First-principles data

Within HSE12s, Ra2PdO3 (001) (space group Immm, No. 71) (6.7 Å film) is found to have a calculated minimum direct band gap of 2.443 eV. Y_Zr in MgZrNb2O8 (space group P2, No. 3) (1 in 4) was studied in r²SCAN, where its net spin magnetization integrated over the cell equals 1 μB and its highest spin moment of any atom equals 0.203 μB. Within SevenNet-l3i5 (machine-learned potential), LaPtGa3 (space group Fmm2, No. 42) is found to have a mean atomic volume of 20.5 Å3/atom. A neutral H interstitial in Sr2PtPd3 (space group R-3m) (24-atom cell, from the pure elements) was studied in PET-OMAD-S (machine-learned potential), where its energy of formation equals -0.25 eV. Within r²SCAN, CaIr2Si (space group I4_1/amd, No. 141) is found to have a DOS within ~0.4 eV of EF of 0.439 states/eV per atom. LiMnPO4 (space group Cmcm, No. 63) was studied in r²SCAN (remark: not the ground state), where its highest spin moment of any atom equals 4.399 μB. Measurements on LiMnPO4 (Pnma) find an ordered moment of 4.29 μB (for Mn). Pd3Ni (space group I4/mmm, No. 139) was studied in HSE03 (remark: doubtful: the run may have ended in a false, metastable or unconverged electronic or spin state), where its magnetic moment equals 0.49 μB/atom. Within HSE, Hf4C2AsSe (space group P-6m2, No. 187) is found to have a DOS within ~0.2 eV of EF of 0.269 states/eV per atom. The (001) surface of KAuS3 (space group C2/c) (13.8 Å film) was studied in WC (remark: doubtful: it includes the strain energy of another functional's geometry), where its surface energy per unit area equals 0.07 J/m2. Within r²SCAN, BaCu4As2 (10-10) (space group R-3m, No. 166) (4.8 Å film) is found to have a surface energy per unit area of 0.96 J/m2. Within BEEF-vdW, the (010) surface of MgHf5N6 (space group C2/m) (14.2 Å film) is found to have an E_vac − EF of 3.70 eV. La2FeGe4 (space group Amm2, No. 38) was studied in PBEsol+DMFT, where its long-time d-shell moment in the paramagnet (maximum over sites) equals 0.966 μB, its largest unscreened (instantaneous) d-shell local moment equals 1.908 μB and its ratio of the quasiparticle effective mass to the band mass equals 1.675.